Formula, Space group, Case, measured, Theory, Computed direct band gap [eV]
InGaAlP₃, "Cc, No. 9", -, -, GW (G0W0@PBEsol), 2.370
ordered Sn₀.₅Ge₀.₂₅Si₀.₂₅, "P-3m1, No. 164", "(10-10)-oriented surface, H-passivated thin film, t = 3.7 Å", -, HSE12s, 0.955
WAlO₄, "C2/m, No. 12", "(110)-oriented surface, film thickness 14.5 Å", -, DFT-PBEsol, 0.781
Ga₂STe₂, "Imm2, No. 44", "(100)-oriented surface, film thickness 8.2 Å", -, DFT (r2SCAN), 1.799
HfNiGe, "F-43m, No. 216", "(110)-oriented surface, film thickness 8.2 Å", -, HSE03, 0.445
KHBr₂, "P6₃/mmc, No. 194", "(11-20)-oriented surface, film thickness 12.8 Å", -, vdW-DF-cx, 4.829
lanthanum lutetium oxide (LaLuO₃), "P6₃/mmc, No. 194", "(11-20)-oriented surface, film thickness 3.8 Å", "LaLuO3 (Pnma): optical gap = 5.6 eV (at an unstated temperature, on a single crystal)", hybrid DFT (HSE06), 4.264
LiMgN, F-43m, "(110) surface, 5.3 Å film", "bulk LiMgN (alloy, Fm-3m): band gap = 3.2 eV (photoacoustic spectroscopy)", sX-LDA, 1.645
ordered HgSe₀.₅Te₀.₅, "I-42d, No. 122", "(110)-oriented surface, film thickness 4.5 Å", -, HSEsol, 1.875
CsTiSeS₂, "P-1, No. 2", -, -, DFT (LDA), 0.856
Tl2O2ClBr, Pmm2, "sheet, 1 layer", -, HSE06+D3, 2.206
CdZn3S4, R3m, "(11-20) surface, 3.9 Å film", "Cd0.25Zn0.75S (alloy, P63mc): band gap = 3.2 eV (film, optical absorption)", DFT (r2SCAN), 3.108
Fr₂TlRhF₆, "Fm-3m, No. 225", "(110)-oriented surface, film thickness 6.5 Å", -, hybrid DFT (HSE06), 4.105
MgTiN₂, "R-3m, No. 166", "(11-20)-oriented surface, film thickness 4.5 Å", -, DFT (r2SCAN), 0.279
Hf₃S₄Se₂, "P31m, No. 157", "2D sheet, layer number N = 1", -, HSEsol, 2.428
K3BP2, C2/c, "(110) surface, 18.5 Å film", -, hybrid DFT (HSE06), 2.140
Cs₂NaVO₄, "P2₁/m, No. 11", "(010)-oriented surface, film thickness 12.3 Å", -, HSE03+SOC, 4.801
potassium hydrosulfide (KHS), "R3m, No. 160", "(11-20)-oriented surface, film thickness 12.3 Å", -, hybrid DFT (HSE06), 4.072
Sc₆AlN₇, "C2/m, No. 12", "(001)-oriented surface, film thickness 13.8 Å", -, HSEsol, 1.606
RbGaP, "C2/m, No. 12", "(010)-oriented surface, film thickness 4.0 Å", -, N12-SX, 1.178
CaY2Se4, Imma, "(110) surface, 14.5 Å film", -, DFT (LDA), 1.355
InSbS, Cm, -, -, TASK, 1.683
BaPbHgO₂Br₂, "Cm, No. 8", "(010)-oriented surface, film thickness 4.1 Å", -, HISS+SOC, 4.529
Al₃B₂As₅, "Imm2, No. 44", "(100)-oriented surface, film thickness 7.4 Å", -, hybrid DFT (HSE06), 1.083